tetragonal AgPdO₂ (I4₁/amd, tetragonal)
functional: r²SCAN
average volume per atom: 14 Å³/atom

tetragonal ScHfN₂ (P4/mmm, tetragonal)
functional: r²SCAN
average volume per atom: 11 Å³/atom

monoclinic HfZr₃Sn₄O₁₂ (Pc, monoclinic)
functional: r²SCAN
average volume per atom: 15 Å³/atom

LaCo2Al9 (Cmc21)
functional: r²SCAN
average volume per atom: 17 Å³/atom

orthorhombic BaNb₃O₆ (Immm, orthorhombic)
functional: r²SCAN
average volume per atom: 13 Å³/atom
lab value: BaNb3O6 (R3m): volume 13.19 Å³/atom (diffraction)

MgBe3S4 (Pmn21)
functional: HSE
average volume per atom: 16 Å³/atom

hexagonal Cu₅S₃ (P6₃/mmc, hexagonal)
functional: GGA-PBEsol
average volume per atom: 16 Å³/atom

cubic Ta₃IrGe₂C (Fd3̄m, cubic)
functional: r²SCAN
average volume per atom: 14 Å³/atom